Calculated properties

crystal  space group  system  method  remark  result  measured
YAgSb₂  P4/nmm, #129  -  G₀W₀@r²SCAN  -  excited-electron lifetime at 2 eV from one-shot GW 22.3 fs; G0W0 electron inelastic scattering length at 2 eV 10.8 nm; G0W0 electron inelastic scattering length at 5 eV 1.4 nm; hot-hole lifetime at 2 eV (G0W0) 7.4 fs; G0W0 hole inelastic mean free path at 2 eV 4.3 nm  -
(043) NaTa₃N₅ surface  Cmcm, #63  -  r²SCAN  -  surface energy per unit area 1.17 J/m2  -
BiSb₂S₃  P-3m1, #164  wavelength: 1550, thickness: 10  r²SCAN  only rough, in a semimetal  ratio of the second-largest to the largest principal plasma energy 1  -
(011) PbCl2-type ThS₂ surface  -  -  r²SCAN+rVV10  -  surface energy per unit area 0.85 J/m2  -
(100) MgZr₃Zn₄ surface  I4/mmm, #139  -  r²SCAN  -  electron work function 4.21 eV  -
SiSe  Cmc2₁, #36  -  G₀W₀@r²SCAN, with spin-orbit coupling where it matters, at 300 K  -  DOS mass of electrons mde from G0W0 quasiparticle bands 0.67 m0  -
ZrTaSi  Pnma, #62  -  r²SCAN  -  shear modulus μ 100 GPa; elastic modulus 250 GPa  -
Ti₄O₅  I4/m, #87  wavelength: 633, thickness: 10  r²SCAN  -  minimum plasma energy over polarizations 3.03 eV; ratio of the second-largest to the largest principal plasma energy 0.45; photon-energy span of the optically clear window above the lowest-lying plasmon mode 0.08 eV; optical reflectance for 633 nm light 78 %; −ε1/ε2 at 633 nm 1.48; L* 91  -
(110) Fe₈Ga surface  I4/mmm, #139  -  r²SCAN  -  surface energy per unit area 2.16 J/m2  -
BiZr2O2  I4/mmm  -  HSE06, intrinsic part, bands filled at 300 K  -  spin Hall conductivity (HSE06) 11 ħ/e S/cm; HSE06 spin Hall conductivity with spin polarization parallel to the spin current 67 ħ/e S/cm  -
La₂IrCu₃  R-3m, #166  -  r²SCAN  -  bulk modulus B 104 GPa  -
Cd(C₅H₃O₂N₂)(N₃)  P2₁/c, #14  -  r²SCAN+D4  -  volume per atom 11.7 Å3/atom  volume 11.88 Å³/atom (293 K, diffraction)
α-Bi₂O₂(SeO₃)  Aem2, #39  -  G₀W₀@r²SCAN  -  electron energy at the onset of rapid impact ionization from G0W0 7.73 eV; theoretical G₀W₀ bandgap Eg entering the impact ionisation rates 4.67 eV; onset of fast hole impact ionization (II) in one-shot GW 6.6 eV; G0W0 electron lifetime at 15 eV above the CBM 1.03 fs  -
In₃Se₂  R-3m, #166  -  r²SCAN+rVV10  -  bulk modulus B 32 GPa  -
YCoSb₂  P4/nmm, #129  gap: HSE06  Meep, on r²SCAN  -  mask ΔBF between two pitches 8.4 nm; image contrast of the mask's dense lines 93.6 %  -
Hf2Mn3Ge  P63/mmc  -  r²SCAN  -  ΔEf -0.36 eV atom⁻¹  -